Task: estimate the optB86b-vdW result for PrRu4P12 (space group Im-3).
Answer: volume 15.6 Å³ per atom

Task: estimate the r2SCAN0 result for BaO$_{11}$Ti$_{5}$ (space group P2$_{1}$/c).
Answer: calculated least direct gap 5.45 eV

Q: What does BEEF-vdW, Reuss's bound, as under hydrostatic pressure give for C$_{2}$MgNa$_{2}$O$_{6}$ (space group R-3)?
A: The bulk modulus is 58 GPa.
As measured, C2MgNa2O6 (R-3) has a bulk modulus of 68.6 GPa (single crystal, synchrotron single-crystal XRD in a diamond-anvil cell).

Q: What does HSEsol give for wurtzite CdS?
A: The static permittivity is 8.4.
In experiments on it, the static permittivity is 8.9 (hexagonal, single crystal).

Q: What does r2SCAN+D4 give for rock-salt FRb?
A: The lattice constant a is 5.623 Å.
When it is measured, a = 5.64 Å (298 K).

Task: estimate the HSE06+D3 result for laurite (RuS$_{2}$).
Answer: calculated band gap 1.88 eV
Experimentally, it has a band gap of 1.4 eV.

Q: What does PBE give for NiAs-type PtSn (space group P63/mmc)?
A: The volume is 20.9 Å³ per atom.
In experiments on it, the volume is 19.81 Å³/atom (diffraction).

Q: What does G₀W₀@HSE06 give for foordite (Nb$_{2}$O$_{6}$Sn) (r2SCAN-optimized structure)?
A: The calculated band gap is 3.30 eV.
As measured, it has an optical gap of 2.3 eV (powder, diffuse reflectance).